Simulation summary

[DFT (r2SCAN)] TaW3As (space group P4/nmm, tetragonal), treated as non-magnetic: calculated density = 16.30 g/cm3, E_coh per atom = 7.09 eV per atom, electronic DOS g(EF) = 0.33 per eV per atom
[DFT (PBEsol)] Sr2BeCrN4 (space group Cmc21): calculated density = 4.63 g/cm3
[r2SCAN+rVV10] NaRuIrO6 (space group P312, trigonal): average volume per atom = 12.4 Å³/atom
[hybrid DFT (HSE06)] LiGeBO3 (space group P-1, triclinic): theoretical bandgap energy = 4.25 eV
[r2SCAN+rVV10 with independent particles and HSE06's gap, at long wavelengths] RbTl3Br2Cl2 (space group R-3m, rhombohedral), gap: HSE06, wavelength: 589, thickness: 500: static refractive index in the independent-particle approximation = 2.15, long-wavelength birefringence in the independent-particle approximation = 0.043
[r2SCAN+rVV10] AgInSe2 (space group R-3m): net magnetization = 0.00 μ_B/atom
[hybrid DFT (HSE06)] CsTlHfO3 (space group P4/nmm): average volume per atom = 20.8 Å³/atom
[DFT (PBE)] BaNiF4 (space group Cmc2_1, orthorhombic): average volume per atom = 15.2 Å³/atom; vs experiment: volume 14.59 Å³/atom (296 K, diffraction)
[DFT (r2SCAN)] FeCuP (space group P4/nmm, tetragonal): average volume per atom = 12.0 Å³/atom
[DFT (PBE)] ZrFe4Co6Au (space group P4/mmm): net magnetization = 1.60 μ_B/atom
[DFT (r2SCAN)] KAuI2 (space group I4/mcm, tetragonal): average volume per atom = 40.3 Å³/atom
[DFT (r2SCAN)] Li4Ni3GaGe2 (space group R3m, rhombohedral): formation energy = -0.33 eV per atom
[DFT (r2SCAN)] VTcB2 (space group Imma, orthorhombic): calculated density = 7.57 g/cm3, decomposition energy ΔEd (compound minus competing phases) = 16 meV/atom, E_coh per atom = 6.50 eV per atom, electronic DOS g(EF) = 0.45 per eV per atom
[DFT (r2SCAN)] TiFe2Co4Al (space group P4/mmm, tetragonal): average volume per atom = 11.9 Å³/atom
[DFT (r2SCAN)] BaCaAlF7 (space group C2/m, monoclinic): formation energy = -4.12 eV per atom
[r2SCAN+rVV10] CsLiHg2Br6 (space group P3_2, trigonal): calculated density = 5.24 g/cm3, decomposition energy ΔEd (compound minus competing phases) = 17 meV/atom, E_coh per atom = 2.36 eV per atom
[DFT (r2SCAN)] Ti2NbAu (space group Ama2, orthorhombic): average volume per atom = 16.9 Å³/atom
[a study of an altermagnet's splitting in HSE06 (with r2SCAN+U's k-mesh correction)] FeScO2(OH)2 (space group Fdd2, orthorhombic): mean AM spin splitting at the HSE06 level = 0.081 eV
[DFT (r2SCAN)] La2Hf4O11 (space group Cm): average volume per atom = 12.8 Å³/atom
[DFT (r2SCAN)] RbThF5 (space group Cmcm, orthorhombic): calculated density = 5.84 g/cm3, E_coh per atom = 5.61 eV per atom
[DFT (r2SCAN)] SrMgSn (space group Pnma, orthorhombic): calculated density = 4.31 g/cm3, decomposition energy ΔEd (compound minus competing phases) = -76 meV/atom, E_coh per atom = 2.92 eV per atom, electronic DOS g(EF) = 0.02 per eV per atom
[r2SCAN+U] FeCrNb2O8 (space group P2, monoclinic): formation energy = -2.62 eV per atom
[r2SCAN+rVV10] EuICl (space group P4/nmm, tetragonal): calculated density = 5.77 g/cm3, decomposition energy ΔEd (compound minus competing phases) = -31 meV/atom, E_coh per atom = 4.10 eV per atom
[hybrid DFT (HSE06)] alpha-LaB3O6: average volume per atom = 10.6 Å³/atom; vs experiment: volume 10.53 Å³/atom (diffraction)
[r2SCAN+rVV10] CeCuF6 (space group C2/m, monoclinic): highest magnetic moment on any atom = 0.80 Bohr magnetons, saturation magnetisation μ_0M_s = 0.00 T, E(lowest non-FM order) − E(FM) = -1 meV per magnetic atom
[DFT (r2SCAN)] Zr6FeAl2 (space group P-62m) (remark: the crystal is unstable): exothermicity of the H2 uptake reaction = 2.15 eV per molecule
[PBEsol+DMFT at 600 K, paramagnetic] Na2CoSiO4 (space group Pc, monoclinic), double counting: following, kelvin: 600: Eg (DMFT, paramagnetic) = 4.6 eV, largest persistent on-site moment along one axis in the paramagnetic DMFT solution = 2.9 Bohr magnetons, max. local √⟨m_z²⟩ (DMFT) = 2.89 Bohr magnetons
[hybrid DFT (HSE06)] KVMoF6 (space group F-43m, cubic): highest magnetic moment on any atom = 2.27 Bohr magnetons, saturation magnetisation μ_0M_s = 0.00 T
[DFT (r2SCAN)] TlWCl6 (space group Cm): highest magnetic moment on any atom = 0.57 Bohr magnetons, saturation magnetisation μ_0M_s = 0.00 T
[derived from r2SCAN and from AFQMC on cohesion (with the RPA's size correction)] Nowotny–Juza LiZnN: volumetric cohesive energy from auxiliary-field quantum Monte Carlo = 0.315 eV/Å³
[DFT (r2SCAN)] K5Cu4O9 (space group Immm): calculated density = 3.08 g/cm3, decomposition energy ΔEd (compound minus competing phases) = 82 meV/atom, E_coh per atom = 3.60 eV per atom
[DFT (PBE)] YPdAs (space group P-62m, hexagonal): formation energy = -1.20 eV per atom